Calculated properties

titanium vanadium aluminum carbide (Ti3VAl2C2) (P3m1) / DFT-LDA / density of states N(E) averaged over approximately EF ± 0.2 eV: 0.431 states/eV per atom
ordered PtNiGe0.5Si1.5 (Pm) / revPBE (remark: doubtful: it includes the strain energy of another functional's geometry) / ΔEf: -0.50 eV per atom
SnSi3 (P-4m2), on the lattice of GeSi3 / PET-OMAD-S (machine-learned potential) / compression modulus: 119 GPa
zincblende zinc monosulfide (F-43m) / HSE06 hybrid DFT / calculated VBM–CBM gap: 3.24 eV [observed: band gap = 3.6 eV (sphalerite)]
vanadium tungsten nitride (V3W4N7) (P3m1) / r2SCAN meta-GGA / density of states N(E) averaged over approximately EF ± 0.4 eV: 0.423 states/eV per atom
C4Si (R-3m) / r2SCAN meta-GGA / atomic volume: 7.6 Å^3/atom
strontium titanium ruthenium oxide (Sr2TiRuO6) (I4/m), -1.2% equibiaxial strain in (100) / DFT (PBE) (remark: doubtful) / density of states N(E) averaged over approximately EF ± 0.2 eV: 0.249 states/eV per atom
EuFe6Ge4Si2 (Cmcm) / PBE+U / total magnetic moment per atom: 0.16 μB per atom
ordered In0.25Ga0.75Se0.5S0.5 (P3m1), -1.5% equibiaxial strain in (0001) / optB88-vdW / atomic volume: 25.0 Å^3/atom
cesium indium chloride (CsInCl2) (Cmcm) / PET-OMat-S (machine-learned potential) / ΔEf: -1.51 eV per atom
LiAuAgAl (F-43m) / DFT (PBEsol) / density of states N(E) averaged over approximately EF ± 0.2 eV: 0.264 states/eV per atom / average Fermi velocity: 12.15 10⁵ m/s
ordered SrZr0.5Ti0.5O3 (P4/mmm) / r2SCAN meta-GGA / ΔEf: -3.48 eV per atom
VNbCN (P4/mmm), +1.2% equibiaxial strain in (001) / DFT (PBEsol) / atomic volume: 10.0 Å^3/atom
ordered Ge0.5Si0.5C (P3m1) / DFT (PBEsol) / cell parameter a: 3.147 angstrom / unit-cell edge length c: 5.179 angstrom / D_calc: 4.665 g/cm^3 / ⟨dNN⟩: 1.909 angstrom / shortest Ge–X distance (X in the first shell): 1.945 angstrom / longest Ge–X distance (X = first-shell neighbor): 1.993 angstrom
zinc-blende GaN (F-43m) / PET-OMat-S (machine-learned potential) / atomic volume: 11.8 Å^3/atom [observed: GaN (P63mc): volume = 11.52 Å³/atom (diffraction)]
InGaAsSb (P2221) / DFT (PBE) / D_calc: 5.322 g/cm^3 / ⟨dNN⟩: 2.625 angstrom